crystal & symmetry & case & functional & remark & result & lab value \\
\hline
HfS2 & P21/c & - & SevenNet-0 (machine-learned potential) & - & bulk modulus 65 GPa & HfS2 (P-3m1): bulk modulus = 31.9 GPa \\
niobium iron antimonide (NbFeSb) & F-43m & - & WC & - & ν$_{VRH}$ 0.296; longitudinal wave speed c$_L$ in a polycrystal 5.804 km s⁻¹; transverse elastic wave velocity in the polycrystal 3.123 km s⁻¹; Debye temperature Θ$_D$ from the average sound velocity 403.5 K & Debye temperature = 375 K (polycrystal, calorimetric, C/T vs T² fit below 11 K) \\
FeCo2Pd & P4/mmm & - & PBE & - & D(E) averaged from about 0.2 eV below to about 0.2 eV above E$_F$ 0.888 states/eV per atom; average electron speed at the Fermi level 3.526 10⁵ m/s; spin polarization around the Fermi energy -65.16 %; maximum atom-resolved spin moment 2.806 μB & - \\
potassium sodium nickel fluoride (KNaNiF$_4$) & I4mm & - & PET-OMat-S+D3(BJ) (machine-learned potential) & without LO-TO splitting & top zone-centre optical mode 489 cm-1 & - \\
gallium phosphide (GaP) & - & [110], [001] shear strain component = +1.5% & HSE06@PBE & - & calculated E$_{gap}$ 2.17 eV & unstrained GaP (F-43m): band gap = 2.24 eV (300 K) \\
Ta$_2$Nb$_3$C$_2$N$_3$ & Amm2 & +2.4% isotropic strain within the (001) plane & r²SCAN & - & volume 11.5 Å³ per atom & - \\
ringwoodite (Mg$_2$SiO$_4$) & - & - & r²SCAN & without LO-TO splitting & top zone-centre optical mode 833 cm-1 & highest zone-centre phonon = 837 cm⁻¹ (spinel, powder, micro-Raman) \\
In2AlN3 & R3 & - & PBEsol & - & harmonic average of the effective mass of holes over crystal directions 0.300 m₀ & - \\
LuNi2B2C & I4/mmm & +1.5% uniaxial strain along [110] & MACE-MPA-0 (machine-learned potential) & - & volume 10.6 Å³ per atom & - \\
CuScO2 & P4/mmm & - & MACE-MPA-0 (machine-learned potential) & - & volume 10.6 Å³ per atom & CuScO2 (P63/mmc): volume = 12.74 Å³/atom (290 K, diffraction) \\
YTaO4 & P21 & +1% biaxial strain in the (010) plane & PBE & - & strain energy 1.752 meV/atom; average of the two in-plane principal stresses (tension taken as positive) 2.547 GPa & - \\
magnesium zinc oxide (Mg$_3$ZnO$_4$) & Cmmm & - & r2SCAN+rVV10 & - & modulus of rigidity (Hill average) 117.0 GPa; modulus of elasticity (Hill average) 287.4 GPa; relative energy E$_{rel}$ (reference: R-3m structure) -1.74 meV/atom & - \\
Cd$_3$SeTe$_2$ & Imm2 & - & PBEsol & - & harmonic average of the effective mass of holes over crystal directions 0.136 m₀ & - \\
PdAuAgIn & F-43m & +1.5% biaxial strain in the (111) plane & PBEsol & - & D(E) averaged from about 0.2 eV below to about 0.2 eV above E$_F$ 0.319 states/eV per atom; average electron speed at the Fermi level 11.60 10⁵ m/s & - \\
tungsten molybdenum selenide (W$_3$MoSe$_8$) & Imm2 & -1% isotropic strain within the (010) plane & PBE+D3(BJ) & - & calculated E$_{gap}$ 0.85 eV & - \\
intermetallic NiSn & Pnma & -2.25% axial strain along [001] at fixed cross-section & PBEsol & - & calculated E$_{gap}$ 0.00 eV & - \\
sarcopside-type Ni3P2O8 & P21/c & at 9 GPa & PBEsol & - & volume 9.7 Å³ per atom & Ni3P2O8 (P21/c) at ambient pressure: volume = 10.65 Å³/atom (diffraction) \\
B$_2$AsSb & P-4m2 & +1% isotropic strain within the (001) plane & LDA & - & softest optical mode frequency at q = 0 (negative if unstable) 155.5 cm-1 & - \\
intermetallic Zr$_2$FeNi$_3$ & R-3m & - & optB86b-vdW & - & magnetic moment 0.13 μ_B/atom & - \\
CSi$_2$O$_6$ & C2 & - & PBEsol & - & electron effective mass 0.54 m₀ & - \\
intermetallic BiNi & P6$_3$/mmc & constrained to the BiPd lattice & PBEsol & - & magnetic moment 0.00 μ_B/atom & - \\
HfS3 & - & sheet & HSEsol & - & calculated E$_g$ (direct) 1.902 eV & - \\
zirconium tungsten molybdenum sulfide (Zr$_2$WMoS$_8$) & P3m1 & uniaxial strain ∥ [1-100]: +1.5% & PBE+D3(BJ) & - & volume 19.5 Å³ per atom & - \\
titanium tin nitride (Ti$_3$Sn$_3$N$_8$) & P-6 & - & PET-OMAD-S (machine-learned potential) & - & softest optical mode frequency at q = 0 (negative if unstable) -331.3 cm-1 & - \\